Calculated properties

At the PBE+D3 level, cubic CuCl2 (space group Fm-3m) shows a density of states N(E) averaged over approximately EF ± 0.2 eV of 1.571 states/eV per atom and a mean carrier speed at the Fermi energy of 1.695 10⁵ m/s.
According to HSE06@PBE, monoclinic ordered ZnS0.25Se0.75 (space group Cc) has a calculated VBM–CBM gap of 2.4 eV.
At the B3LYP level, monoclinic MgZrO3 (space group C2/m) shows a calculated VBM–CBM gap of 6.0 eV.
At the DFT-PBE level, orthorhombic KScTi2O6 (space group Amm2) shows an average volume per atom of 12 Å^3/atom.
According to DFT-PBE, monoclinic HfGeN2 (space group C2/m) (remark: doubtful) has a harmonic average of the effective mass of holes over crystal directions of 0.275 m_e.
At the PBE+D3(BJ) level, monoclinic MoTe2 (space group P2_1/m) (biaxially strained by +3% in the (001) plane, cell otherwise fixed) shows a mean NN distance of 2.743 angstrom, a distance from tellurium to the closest atom in its first coordination shell of 2.704 angstrom and a longest Te–neighbour distance in the first coordination sphere of 2.857 angstrom.
According to PET-OMat-S (machine-learned potential), an ultrathin sheet of ordered MoS1.5Se0.5 has a formation enthalpy of -0.8 eV atom⁻¹.
At the CHGNet 0.3.0 (machine-learned potential) level, tetragonal In2Te5 (space group I4/m) (+1.5% strain applied along the [001] axis) shows an average volume per atom of 37 Å^3/atom. Measurements on unstrained In2Te5 (C2/c) find a volume of 35.19 Å³/atom (diffraction).
At the DFT-PBE level, monoclinic ordered Hf0.25Zr0.75Se2 (space group C2/m) (+5.4% shear deformation between [100] and [010]) shows a mean NN distance of 2.681 angstrom, a distance from selenium to the closest atom in its first coordination shell of 2.633 angstrom and a longest Se–neighbour distance in the first coordination sphere of 3.246 angstrom.
According to DFT-PBEsol, SnGe (space group F-43m) (at 1.5 GPa) (remark: without LO-TO splitting) has a highest-frequency Γ mode without LO–TO splitting of 236 1/cm.
According to rev-vdW-DF2, alpha-SnSe (space group Pnma) ((100) biaxial strain, ε = -0.8%) has an average volume per atom of 27 Å^3/atom. Experimentally, unstrained SnSe (Fm-3m) has a volume of 27.27 Å³/atom (diffraction).
According to MACE-MPA-0 (machine-learned potential), trigonal Mo4Cr4CN7 (space group P3m1) ((0001) biaxial strain, ε = +2%) has an elastic strain energy of 14.72 meV per atom and a mean in-plane stress σ∥ (positive = tensile) of 12.08 GPa.